## Be3Te8SeO16F12 [Pm]
HSE06+D3 results
ΔHf: -1.70 eV atom⁻¹

## O6TiV2 [I4/mmm, no. 139]
r2SCAN+U results
ΔHf: -2.44 eV atom⁻¹

## AlMn2Si3Sn3 [I4mm, no. 107]
r2SCAN results
ΔHf: -0.04 eV atom⁻¹

## GdLa4O7 [R-3m, no. 166]
r2SCAN results
ΔHf: -3.49 eV atom⁻¹

## La2O3 (lanthanum oxide) [Pnma, no. 62]
r2SCAN results
ΔHf: -3.61 eV atom⁻¹
measured: La2O3 (P-3m1): formation enthalpy -428.5 kcal/mol (298 K)

## BiLa2S [R-3m, no. 166]
r2SCAN results
ΔHf: -1.80 eV atom⁻¹

## HMnTi [Pmma, no. 51]
r2SCAN results
ΔHf: -0.24 eV atom⁻¹

## FePtSc2 [Fm-3m, no. 225]
r2SCAN results
ΔHf: -0.64 eV atom⁻¹

## Mn2Ga2Sn3Si2 [I4/mmm]
r2SCAN results
ΔHf: -0.02 eV atom⁻¹

## W26S53 [Cm]
r2SCAN+D4 results
ΔHf: -0.88 eV atom⁻¹

## FeO6RhS [C222, no. 21]
r2SCAN+U+rVV10 results
ΔHf: -1.32 eV atom⁻¹

## O5Pt3Rh [P42/m, no. 84]
r2SCAN results
ΔHf: -0.56 eV atom⁻¹

## Al2P4Sr3 [C2/c, no. 15]
r2SCAN results
ΔHf: -1.19 eV atom⁻¹

## CrFeTe5 [Pmm2, no. 25]
r2SCAN+rVV10 results
ΔHf: -0.14 eV atom⁻¹

## Fe6InSn [P-6m2, no. 187]
r2SCAN results
ΔHf: 0.07 eV atom⁻¹

## TbInZrS5 [P4/nmm]
r2SCAN+rVV10 results
ΔHf: -1.45 eV atom⁻¹

## Nb7O17 [P-4m2, no. 115]
r2SCAN results
ΔHf: -2.86 eV atom⁻¹

## CaCu3O4 [Pm-3n, no. 223]
HSE06 results
ΔHf: -1.27 eV atom⁻¹

## GdZrO4 [P-1]
r2SCAN results
ΔHf: -3.37 eV atom⁻¹

## AlOPZn [P2, no. 3], treated as non-magnetic
r2SCAN+rVV10 results
ΔHf: -1.46 eV atom⁻¹

## CoLa2O6Sr [Cmmm, no. 65]
r2SCAN+U results
ΔHf: -2.84 eV atom⁻¹

## PtSn3Ta2 [P-3m1, no. 164]
r2SCAN results
ΔHf: -0.20 eV atom⁻¹

## BiMg3O5 [P1]
r2SCAN+rVV10 results
ΔHf: -2.26 eV atom⁻¹

## LiO6Sc2Ta [Pmn21, no. 31]
r2SCAN results
ΔHf: -3.40 eV atom⁻¹

## Ge2WO5 [C2]
r2SCAN results
ΔHf: -1.72 eV atom⁻¹

## GaGe2Ti2 [P4/mbm, no. 127]
r2SCAN results
ΔHf: -0.32 eV atom⁻¹

## Al3P3N8 [P4332]
HSE06 results
ΔHf: -0.76 eV atom⁻¹

## As2Se3 (arsenic triselenide) [C2/m, no. 12]
r2SCAN+D4 results
ΔHf: -0.12 eV atom⁻¹
measured: As2Se3 (P21/c): formation enthalpy -85.9 kJ/mol (at 298 K, by fluorine combustion calorimetry)

## K2Sb2Te5Zn [Pnma, no. 62]
HSEsol results
ΔHf: -0.58 eV atom⁻¹

## MgCd2FeSn2O8 [Pmc21]
r2SCAN+U results
ΔHf: -1.83 eV atom⁻¹

## NiPa [I213, no. 199]
r2SCAN results
ΔHf: -0.36 eV atom⁻¹

## MoN4Ti2 [Cmcm, no. 63]
r2SCAN results
ΔHf: -1.15 eV atom⁻¹